compound; space group; system; method; result; measured
K₂WO₄; C2/m; -; HSE; calculated Eg^dir 6.40 eV; -
pyroxene CaCoGe₂O₆; -; -; r²SCAN+U; bulk elastic modulus 109 GPa; -
cubic CdO₂; -; temperature: 300, mass of: O, mass: 8.0; Boltzmann equation in r²SCAN, with O's mass set to 8; "share of κ_lat due to interband phonon tunnelling at 300 K (r2SCAN, Boltzmann equation, mass substitution on one element) 2.62 %; Γ_4ph/Γ_total of heat-carrying phonons at 300 K (r2SCAN, BTE, mass of one element changed) 7.4 %; phonon MFP at 50% κL accumulation at 300 K from the r2SCAN BTE with the atomic mass of one element modified 87.4 nm; lattice thermal conductivity along the a axis at 300 K from the Boltzmann transport equation in r2SCAN with the atomic mass of one element changed 12.95 W/mK; phonon thermal conductivity along the b axis at T = 300 K from r²SCAN Boltzmann transport calculations with the mass of one atomic species modified 12.95 W/mK; lattice thermal conductivity along the c axis at 300 K (BTE, r2SCAN, one element's mass modified) 12.95 W/mK"; -
GdScO3; Pnma; -; r²SCAN+rVV10; bulk elastic modulus 182 GPa; -
AgMgGaSe₃; Cm; (112) surface plane; r²SCAN+rVV10; surface energy σ 0.5 J m⁻²; -
Li₄Ni₃Fe(PO₄)₄; Pm; -; r²SCAN+U; cell volume per atom 10 Å3/atom; -
La₄Au₂O₉; Pbcn; -; r²SCAN; "modulus of rigidity 46 GPa; Young's modulus (Y) 122 GPa"; -
cattierite (CoS₂); -; -; r²SCAN; cell volume per atom 14 Å3/atom; volume 14.16 Å³/atom (295 K, diffraction)
Sr; Fm-3m; (331) surface; r²SCAN; electron work function 2.6 eV; Sr (fcc, Fm-3m): work function 2.6 eV
LaNb₇O₁₉; P321; -; r²SCAN+rVV10; magnetization M 0.0 μB/atom; -
pyrite-type PtP₂; -; -; r²SCAN; calculated band-gap energy 1.3 eV; -
InAlTe₃; Cc; -; HSE; calculated band-gap energy 1.6 eV; -
Sc₂(SeO₃)₃; P6₃/m; -; r²SCAN+rVV10; magnetization M 0.0 μB/atom; -
RbGdS₂; R3̄m; temperature: 300; Boltzmann equation in PET-OMat, on a structure that the potential relaxed and DFT didn't; "mean LTC at 300 K (phonon Boltzmann equation, machine-learned force field) 3.12 W/mK; lattice thermal conductivity along the most conductive direction at 300 K from the Boltzmann transport equation with a machine-learned potential 3.69 W/mK; min. principal κL (300 K, BTE, MLIP) 1.96 W/mK; lattice thermal conductivity anisotropy ratio κ_max/κ_min at 300 K (BTE, machine-learned potential) 1.89; average lattice thermal conductivity without isotope scattering at 300 K from the Boltzmann transport equation with a machine-learned interatomic potential 3.15 W/mK; mean ratio of phonon linewidth to phonon frequency at 300 K from the Boltzmann equation with MLIP force constants 2.28 %"; -
PbSe₂; P3̄m1; -; optB86b-vdW; magnetization M 0.0 μB/atom; -
Zn₂GeSe₄; I4̄2m; -; r²SCAN with independent particles and HSE06's gap, at long wavelengths; "long-wavelength birefringence in the independent-particle approximation 0.016; independent-particle refractive index in the long-wavelength limit 2.55"; -